According to BEEF-vdW, AgCu2 [#63] (remark: doubtful: it includes the strain energy of another functional's geometry) has an energy of formation of 0.12 eV/atom.

At the MACE-MPA-0 (machine-learned potential) level, LuScMn2Ru2Ge4 [C222] shows a volume of 16.8 Å³/atom.

At the HSEsol level, chalcopyrite CuGaTe2 [#122] shows a calculated band gap of 1.23 eV. Experimentally, it has a band gap of 1.2 eV.

At the DFT (r2SCAN) level, WZ InP shows a lattice constant a of 4.168 Å, a lattice constant c of 6.844 Å, a density of 4.702 g/cm³, a mean distance to the nearest neighbour of 2.555 Å and a mean distance from In to its 4 nearest neighbours of 2.557 Å. As measured, InP (P63mc) has a = 4.142, c = 6.801 Å (nanostructure, X-ray diffraction). As measured, InP (cubic, F-43m) has a density of 4.81 g/cm³ (300 K).

At the DFT (r2SCAN) level, KNaNbCl2Br4 [C2/m] (2 + 2 superlattice) shows a mean distance from K to its 11 nearest neighbours of 3.587 Å and a mean distance from Na to its 11 nearest neighbours of 3.546 Å.

According to DFT (PBEsol), Ba2Sr2Pt2AuZn [#156] ((4,4) superlattice) has an energy of formation of -0.55 eV/atom.

At the DFT (PBEsol) level, HfZrNi2Au2Si4 [#115] ((1,1) superlattice) shows an elastic Debye temperature of 330.6 K.

According to PET-OMat-S (machine-learned potential), MgPbBi2 [P4/mmm] has an energy of formation of 0.00 eV/atom.

According to hybrid DFT (HSE06), Ni4BC [#187] ((1,1) superlattice) has a calculated band gap of 0.00 eV.

At the DFT (r2SCAN) level, SrMgPH [P-6m2] (remark: doubtful: the cell's symmetry or starting geometry may have kept it from a lower structure) shows an energy of formation of -0.93 eV/atom.

At the MACE-MPA-0 (machine-learned potential) level, Fe3Co2Ir2Cu [#99] ((1,1) superlattice) shows an energy of formation of 0.04 eV/atom.

At the DFT-LDA level, ordered Ba0.5Sr0.5C2 [#8] ((1,1) superlattice) shows a mean electron mass of 0.54 m_e.